Simulation summary

We ran GGA-PBE on a two-dimensional structure of cadmium scandium selenide (CdSc2Se4) and found that its E_vac − E_CBM is 4.12 eV. We ran GGA-PBE on YTaO4 in P21 and found that its directionally averaged hole effective mass (harmonic mean) is 1.882 m_0. When tetragonal AlCdC2Ni6 in P4/mmm (superlattice, 1/1 stacking) is calculated with optB88-vdW, the density of states N(E) averaged over approximately EF ± 0.4 eV is 0.532 states/eV per atom. When a sheet of BiSbSe2Te (two layers, turned 180°, Se over Se) is calculated with PET-MAD-S 1.6+D3(BJ) (machine-learned potential), the bilayer E_bind per unit area is 0.176 J/m². Experimentally, BaMnO3 (P63/mmc) has an ordered moment of 1.31 μB (for Mn, 1.7 K, neutron powder diffraction). When 2H-BaMnO3 in P63/mmc is calculated with GGA-PBE (remark: not the ground state), the maximum atom-resolved spin moment is 2.451 μ_B. We ran r2SCAN+rVV10 on PtNiCu in P3m1 and found that its net magnetic moment μ is 0.31 μB/atom. When tetragonal Pb4GeCSn2 in P-4m2 (superlattice, 1/1 stacking) is calculated with WC, the density of states N(E) averaged over approximately EF ± 0.4 eV is 0.379 states/eV per atom. We ran GGA-PBE on monoclinic magnesium zinc cadmium oxide (MgZnCd2O4) in Cm (superlattice, 1/1 stacking) and found that its average volume per atom is 14.5 Å^3/atom.